| Crystal | Space group | System | Theory | Remark | Result | experiment |
|---|---|---|---|---|---|---|
| Ni1 Pd2 Pt1 Si4 | Pm, monoclinic | - | revTPSS | doubtful: it includes the strain energy of another functional's geometry | ΔEf -0.6 eV/atom | - |
| NaNbSe2 | P63/mmc | -1.2% biaxial strain in the (0001) plane | DFT-PBEsol | - | a 3.474 Å; unit-cell edge length c 15.01 Å; mass density 5.796 g/cm³; mean NN distance 2.674 Å; shortest Nb nearest-neighbour distance 2.597 Å; largest Nb–ligand distance in the first coordination shell 2.597 Å | unstrained NaNbSe2 (P63/mmc): a = 3.476, c = 15.366 Å (diffraction) |
| ordered Sc0.75Ga0.25N | R-3m, rhombohedral | - | MACE-MPA-0+D3(BJ) (machine-learned potential) | - | volume 11 Å³/atom | - |
| Ba2 Cl2 N2 Si1 | C2/m, monoclinic | at 2 GPa | PET-OMat-S (machine-learned potential) | - | shear modulus (VRH average) 13.41 GPa; E_VRH 36.16 GPa | - |
| InGaO3 | Cm | - | HSE06@PBE | - | theoretical direct band gap 2.864 eV | InGaO3 (β-Ga2O3 type, C2/m): band gap 3.3 eV (approximate) |
| Ba3 Bi1 Ca3 In1 O2 | P-4m2, tetragonal | - | LAK | - | volume 29 Å³/atom | - |
| MoSiC2 | P3m1 | - | PET-OMat-S (machine-learned potential) | - | shear modulus (VRH average) 62.89 GPa; E_VRH 171.4 GPa; elastic constant C11 318.2 GPa; elastic constant C12 128.3 GPa; elastic constant C13 142.3 GPa; elastic constant C33 440.7 GPa | - |
| As1 B4 Ga2 N5 | P3m1, trigonal | - | SCAN | - | theoretical band-gap energy 0.0 eV | - |